Au₂HgSi (No. 187), at 0.5 GPa by LDA → lattice constant a 3.754 Å, lattice constant c 18.61 Å, density 13.66 g/cm³, mean distance to the nearest neighbour 2.632 Å, mean distance from the Si site to its 6 nearest neighbours 2.574 Å
cubic spinel Ge₃N₄, +1% biaxial strain in the (111) plane by LDA → lattice constant a 8.228 Å, density 6.532 g/cm³, mean distance to the nearest neighbour 1.924 Å, shortest distance from Ge to its first shell of neighbours 1.889 Å, longest distance from Ge to its first shell of neighbours 1.993 Å, strain normal to the (111) plane -0.345 % [measured: unstrained Ge3N4 (γ, spinel, Fd-3m): a = 8.213 Å, density 6.57 g/cm³]
Au₂NiFeF₇ (No. 74) by PBE+U → lattice constant a 7.657 Å, lattice constant b 10.92 Å, lattice constant c 7.380 Å
BaPtSi₃ (No. 107), -0.5% uniaxial strain along [001] by GGA-PBEsol → lattice constant a 4.390 Å, lattice constant c 9.927 Å, density 7.234 g/cm³, mean distance to the nearest neighbour 2.620 Å, shortest distance from Si to its first shell of neighbours 2.445 Å, longest distance from Si to its first shell of neighbours 2.594 Å [measured: unstrained BaPtSi3 (I4mm): a = 4.409 Å (X-ray powder diffraction)]
SrAl₂SnO₆ (No. 121), at 4 GPa by r²SCAN → lattice constant a 5.231 Å, lattice constant c 7.387 Å, density 5.854 g/cm³, mean distance to the nearest neighbour 1.970 Å, shortest distance from O to its first shell of neighbours 1.847 Å, longest distance from O to its first shell of neighbours 2.094 Å
Ti₂CO₂ (No. 119), +2.4% biaxial strain in the (110) plane by PBE+D3(BJ) → lattice constant a 3.281 Å, lattice constant c 11.99 Å, density 3.599 g/cm³, mean distance to the nearest neighbour 1.883 Å, shortest distance from Ti to its first shell of neighbours 1.843 Å, longest distance from Ti to its first shell of neighbours 2.044 Å
ordered MoS₀.₅Se₁.₅ (No. 156), +3.6% uniaxial strain along [0001] by PBE+D3(BJ) → lattice constant a 3.238 Å, lattice constant c 25.99 Å, density 6.487 g/cm³, mean distance to the nearest neighbour 2.487 Å, shortest distance from Se to its first shell of neighbours 2.521 Å, longest distance from Se to its first shell of neighbours 2.531 Å
K₂AuCuO₄ (No. 38) by GGA-PBEsol (remark: doubtful) → lattice constant a 5.729 Å, lattice constant b 4.422 Å
berlinite (AlPO₄) (No. 152), -0.8% biaxial strain in the (0001) plane by GGA-PBEsol → lattice constant a 4.947 Å, lattice constant c 11.05 Å, density 2.593 g/cm³, mean distance to the nearest neighbour 1.569 Å, shortest distance from Al to its first shell of neighbours 1.742 Å, longest distance from Al to its first shell of neighbours 1.749 Å [measured: unstrained AlPO4 (C8, quartz type, P3121): a = 4.92, c = 10.91 Å (form stable below 800 C); unstrained AlPO4 (berlinite, P3121): density 2.64 g/cm³ (natural crystal)]
B-Nb₂O₅ by GGA-PBEsol → lattice constant a 12.79 Å, lattice constant b 4.887 Å, lattice constant c 5.551 Å, density 5.254 g/cm³, mean distance to the nearest neighbour 1.860 Å, β of the conventional cell 104.4 ° [measured: a = 12.73 Å (crystal structure determination, on the paper's own axes), density 5.29 g/cm³ (B, X-ray)]
ZrO2 (Pca21), +1.6% uniaxial strain along [001] by GGA-PBE → lattice constant a 5.309 Å, lattice constant b 5.079 Å, lattice constant c 5.212 Å, density 5.824 g/cm³, mean distance to the nearest neighbour 2.079 Å, shortest distance from Zr to its first shell of neighbours 2.046 Å [measured: ZrO2 (Pca21): a = 5.26, b = 5.068, c = 5.077 Å (diffraction, on the paper's own axes); unstrained ZrO2 (phase not stated): density 6.1 g/cm³ (ceramic, hot isostatically pressed)]
HfV₄S₅Se₅ (No. 156), at 2 GPa by PBE+D3(BJ) → lattice constant a 3.308 Å, lattice constant c 28.00 Å, density 5.868 g/cm³, mean distance to the nearest neighbour 2.431 Å, shortest distance from S to its first shell of neighbours 2.347 Å, longest distance from S to its first shell of neighbours 2.367 Å
AlVAs₂Br₂ (No. 119), +1% biaxial strain in the (001) plane by GGA-PBEsol (remark: doubtful) → lattice constant a 5.019 Å, lattice constant c 10.63 Å, density 4.804 g/cm³, mean distance to the nearest neighbour 2.512 Å, shortest distance from V to its first shell of neighbours 2.512 Å, longest distance from V to its first shell of neighbours 2.556 Å
DyMn6Ge6 (P6/mmm) by GGA-PBE → lattice constant a 5.187 Å, lattice constant c 8.128 Å [measured: a = 5.208, c = 8.152 Å (diffraction)]
Gd2Pd2In (P4/mbm) by PBE+U → lattice constant a 7.799 Å, lattice constant c 3.789 Å
BaLaFe2O6 (Fm-3m) by GGA-PBEsol → lattice constant a 7.698 Å, density 7.045 g/cm³, mean distance to the nearest neighbour 2.084 Å, shortest distance from La to its first shell of neighbours 2.722 Å, longest distance from La to its first shell of neighbours 2.722 Å